Calculated properties

Crystal & Symmetry & System & Theory & Theoretical band gap [eV] & lab value \\
\hline
ordered W$_{0.75}$Mo$_{0.25}$S$_{0.5}$Se$_{1.5}$ & P3m1 & - & PBE+D3(BJ) & 0.63 & - \\
ordered W$_{0.5}$Mo$_{0.5}$S$_2$ & - & free-standing 2D crystal & HSE06@PBE & 2.38 & - \\
monoclinic Se & P2$_1$/c & - & HSE06@PBE & 1.98 & band gap 1.74 eV (β) \\
Ba$_3$MgNb$_2$O$_9$ & P$\bar{3}$m1 & -2.4% [0001] uniaxial strain & LDA & 2.61 & - \\
KLuS$_2$ & R$\bar{3}$m & -1.5% (10$\bar{1}$0) biaxial strain & HSE06@PBE & 3.29 & KLuS2 (R-3m): optical gap 4.03 eV (at room temperature, by photoluminescence excitation, on Eu-doped single-crystalline platelets) \\
TaWS$_2$Se$_2$ & P3m1 & - & PBEsol & 0.00 & - \\
YScGa$_2$O$_6$ & P2$_1$/c & -2% (001) biaxial strain & PBEsol & 2.45 & - \\
ordered In$_{0.5}$Al$_{0.5}$P$_{0.5}$As$_{0.5}$ & P3m1 & +3% [11$\bar{2}$0] uniaxial strain & HSE06@PBE & 1.15 & - \\
Sc$_4$Al$_3$Ru & Im$\bar{3}$m & - & PBEsol & 0.00 & - \\
Zr3TaS8 & P2/m & on the lattice of Zr3TaSe8 & SCAN & 0.00 & - \\
V$_3$Ga & Cmmm & - & WC & 0.00 & V3Ga (phase not stated): band gap 0 eV (a metal, no gap) \\
ordered Sc$_{0.75}$Ga$_{0.25}$N & P3m1 & using the In$_3$GaN$_4$ cell parameters & PBEsol & 2.18 & - \\
Hf3ZrSe8 & C2/m & +1% biaxial strain in the (100) plane & r2SCAN+D3(BJ) & 0.77 & - \\
Ir3Cu5 & Cmm2 & - & PW91 & 0.00 & - \\
ordered Hf$_{0.75}$Zr$_{0.25}$O$_2$ & Amm2 & +0.8% (100) biaxial strain & r²SCAN & 4.96 & - \\
ordered In$_{0.5}$Ga$_{0.5}$As & P3m1 & using the InGaP$_2$ cell parameters & TPSS & 0.27 & In0.5Ga0.5As (alloy, F-43m): band gap 0.72 eV (polycrystal, 300 K, direct, n = 5e16 to 2.5e18 cm-3, photoconductivity) \\